First-principles data

MnFePBr (Pmm2), sheet, 3 layers; rVV10 (remark: doubtful); workfunction 5.3 eV
Hf$_2$RuNi (110) (P4/mmm), 4.5 Å thick film; DFT-PBEsol; workfunction 4.0 eV
ZrTi$_2$N$_3$ (001) (Immm), 18.6 Å thick film; DFT-PBE; workfunction 3.4 eV
WRuO$_4$, (100) slab, ~10 Å thick ({110} of the parent tetragonal lattice), outermost O replaced by Se; r2SCAN+rVV10; workfunction 4.7 eV
rock-salt titanium nitride (110) (Fm$\bar{3}$m), 7.5 Å thick film; DFT-PBEsol; workfunction 2.9 eV [experimental value: TiN (Fm-3m): work function 3.9 eV (device electrode)]
TiMoN (110) (I4$_1$md), 5.9 Å thick film; DFT-PBEsol; workfunction 3.6 eV
trigonal tellurium (0001) (P3$_1$21), 9.9 Å thick film; DFT (LDA); workfunction 4.6 eV [experimental value: Te (P3121): work function 4.95 eV]
4H hexagonal silver (10$\bar{1}$0), 5.1 Å thick film; DFT-PBE; workfunction 4.5 eV [experimental value: Ag (phase not stated): work function 4.64 eV (one particular crystal face)]